Calculated properties

With PBE, we obtain for the (001) surface of WMo2Si6 (C222) (19.6 Å film) (remark: doubtful: it includes the strain energy of another functional's geometry) a surface energy σ of 1.93 J/m^2.

Calculations on CsHgF₃ (P4/mmm) (+2% biaxial strain in the (001) plane) with PBE+D3 yield a computed maximum bandgap in the neighbourhood of the Fermi energy of 0.527 eV and a computed energy gap between occupied and unoccupied states of 0.527 eV.

Calculations on a sheet of Sn2GeS2Se4 (Cm) (2 layers) with HSE06@PBE (remark: doubtful) yield a VBM depth below vacuum of 6.10 eV.

Calculations on TiOCl (Pmmn) with MACE-MPA-0 (machine-learned potential) (remark: doubtful: it includes the strain energy of another functional's geometry) yield a ΔE_f of -2.42 eV/atom. In experiments on TiOCl (Pmmn), the formation enthalpy is -184.2 kcal/mol (298 K).

Calculations on a sheet of CuI (P4/nmm) (3 layers) with r2SCAN+D3(BJ) yield a computed electronic band gap of 2.26 eV. As measured, bulk CuI (sphalerite, F-43m) has a band gap of 3.06 eV (298 K).

Calculations on a Sb_Te center in Li₅GaN₂Te (P4/mmm) (1/4 substitution) with PBE (remark: doubtful) yield a total spin moment per cell of 0.166 μB and a largest local magnetic moment (spin contribution) of 0.030 μB.

With PBE, we obtain for MoWSi₄ (P4/nmm) a bulk modulus of 212 GPa.

With PBEsol, we obtain for a neutral Si vacancy (site 1 of 9) in GeSi9 (R3m) (30-atom cell) an average outward breathing displacement of the defect's nearest neighbours of -0.372 Å and a displacement d_max of the most displaced host atom of 0.697 Å.

Calculations on MgZn₂O₃ (Cm) with PBE+D3(BJ) yield a computed maximum bandgap in the neighbourhood of the Fermi energy of 1.339 eV and a computed energy gap between occupied and unoccupied states of 1.339 eV. Measurements on MgZn2O3 (alloy, P63mc) find a band gap of 3.99 eV (film, optical transmission).

Calculations on a (11-20)-oriented surface of delafossite AgAlO₂ (R-3m) (film 7.2 angstroms in thickness) with PBEsol yield a surface energy σ of 1.40 J/m^2.

With r²SCAN, we obtain for VSn₄S₅Se₅ (Cm) a largest local magnetic moment (spin contribution) of 1.245 μB.

With PBEsol+D3(BJ), we obtain for a (11-20)-oriented surface of AlBN₂ (P3m1) (film 8.6 angstroms in thickness) an EA of 2.46 eV.

With PET-OMAD-S (machine-learned potential), we obtain for Cd₂HgZn₂Se₃S₂ (Cm) a modulus of rigidity (Hill average) of 20.47 GPa, an E_VRH of 55.04 GPa, a maximum zone-centre phonon frequency ω_max of the modelled cell of 302.3 cm^-1 and a Cd₂HgZn₂S₅–Cd₂HgZn₂Se₅ mixing energy (Cm endmembers as reference) of -2.069 meV per atom.

Calculations on a neutral Sb-on-Se antisite in BiSbSeTe2 (R3m) (35-atom cell, from the pure elements) with optB86b-vdW (remark: doubtful: it includes the strain energy of another functional's geometry) yield a formation enthalpy of 0.93 eV.

With PBE+D3(BJ), we obtain for a (11-20)-oriented surface of In₂AlAs₃ (P3m1) (film 6.4 angstroms in thickness) an EA of 4.44 eV.

Calculations on a 2D form of Y₂C₂IBr with PBE (remark: doubtful: it includes the strain energy of another functional's geometry) yield an enthalpy of mixing from the two-dimensional end members YCI and YCBr of the same structure type of 0.264 meV per atom.

With PET-OMAD-S (machine-learned potential), we obtain for the (11-20) surface of Ga2CS (R3m) (5.3 Å film) a surface energy σ of 1.15 J/m^2.

With PBEsol, we obtain for a (100)-oriented surface of orthorhombic PtSi (Pnma) (film 8.4 angstroms in thickness) an electronic DOS in a window of about ±0.2 eV centered on the Fermi energy of 0.317 states/eV per atom.

Calculations on a (010)-oriented surface of In₂GaAl₂As₅ (Cm) (film 8.4 angstroms in thickness) with PBE yield an EA of 3.90 eV.

With non-SCC DFTB+LJ (tight binding), we obtain for a (110)-oriented surface of cubic BN (film 7.7 angstroms in thickness) a computed lowest direct bandgap of 4.847 eV. Measurements on BN (hexagonal (layered), P63/mmc) find a smallest direct gap of 6.42 eV (film, 300 K, photocurrent excitation spectroscopy).

Calculations on PdSeS (P2₁3) with PBE yield an average volume per atom of 19.0 Å^3/atom.

Calculations on Sr₄Se₃S (Pm-3m) with SevenNet-l3i5+D3(BJ) (machine-learned potential) yield an average volume per atom of 29.3 Å^3/atom.

Calculations on the (11-20) surface of YScAlN3 (P3m1) (9.5 Å film) with PBEsol yield a surface energy σ of 2.08 J/m^2.

With PET-OMat-S (machine-learned potential), we obtain for Ni₆Cu₂AgIn₃ (P-6m2) a ΔE_f of 0.09 eV/atom.